Computed values

We ran DFT-r2SCAN on Li2CoO2 (P-4m2) and found that its max. atomic moment is 2.32 μ_B, its μ0M is 0.00 T and its lowest energy among non-FM spin configurations, referenced to FM is -92 meV per magnetic atom. When monoclinic Na2CrH2F8 (No. 12) is calculated with r2SCAN+U, the density ρ is 2.97 g cm⁻³ and the E_hull (compound itself excluded from the hull) is -16 meV per atom. We ran DFT-HSE06 on monoclinic Na3ScO2(N3)2 (No. 12) and found that its calculated smallest valence-to-conduction band separation at the same k-point is 5.20 eV. When triclinic CsAs4O6F (No. 1) is calculated with rev-vdW-DF2, the calculated smallest valence-to-conduction band separation at the same k-point is 3.33 eV. We ran DFT-r2SCAN on TlBH4 (F-43m) and found that its calculated smallest valence-to-conduction band separation at the same k-point is 4.32 eV. When orthorhombic Na2CuGaP2 (No. 72) is calculated with r2SCAN+rVV10, the calculated smallest valence-to-conduction band separation at the same k-point is 0.65 eV. We ran DFT-HSE06 on MgZnB2O5 (P-1) and found that its calculated Eg is 6.34 eV. When jadeite (NaAlSi2O6) is calculated with DFT-PBEsol, the atomic volume is 10.1 Å³ per atom. Experimentally, NaAlSi2O6 (C2/c) has a volume of 10.03 Å³/atom (122 K, diffraction). We ran r2SCAN+U+rVV10 on hübnerite (manganese tungstate) and found that its atomic volume is 11.5 Å³ per atom. In the lab, it shows a volume of 11.50 Å³/atom (diffraction). When MgIn2Se4 (R-3m) is calculated with DFT-HSE06, the calculated smallest valence-to-conduction band separation at the same k-point is 1.35 eV, the density ρ is 4.70 g cm⁻³ and the E_hull (compound itself excluded from the hull) is -16 meV per atom. When Fe8As (R-3) is calculated with DFT-r2SCAN, the density ρ is 8.04 g cm⁻³, the E_hull (compound itself excluded from the hull) is -4 meV per atom, the cohesive energy Ec is 4.51 eV atom⁻¹ and the density of states at the Fermi energy is 0.50 per eV per atom. We ran r2SCAN+rVV10 on orthorhombic BaFe4S5 (No. 74) and found that its ΔHf is -0.91 eV atom⁻¹. We ran r2SCAN+U on monoclinic lanthanum cobaltite (No. 14) and found that its E_AFM − EFM at the same geometry is 25.8 meV per magnetic atom, its shift in FM stabilisation energy relative to antiparallel order for each 1% of volume expansion is 1.22 meV per magnetic atom, its volume change on going from antiparallel to parallel spin order is 0.10 % and its local moment size ratio mFM/m_AFM is 1.02. We ran r2SCAN+rVV10 on trigonal Ta2NS2 (No. 164) and found that its density ρ is 9.15 g cm⁻³, its E_hull (compound itself excluded from the hull) is 105 meV per atom, its cohesive energy Ec is 6.73 eV atom⁻¹ and its density of states at the Fermi energy is 0.28 per eV per atom. When A-type Eu2O3 (P-3m1) is calculated with r2SCAN+rVV10, the net spin moment is 2.40 μ_B/atom. We ran r2SCAN+rVV10 on orthorhombic BaSiS3 (No. 19) and found that its net spin moment is 0.00 μ_B/atom.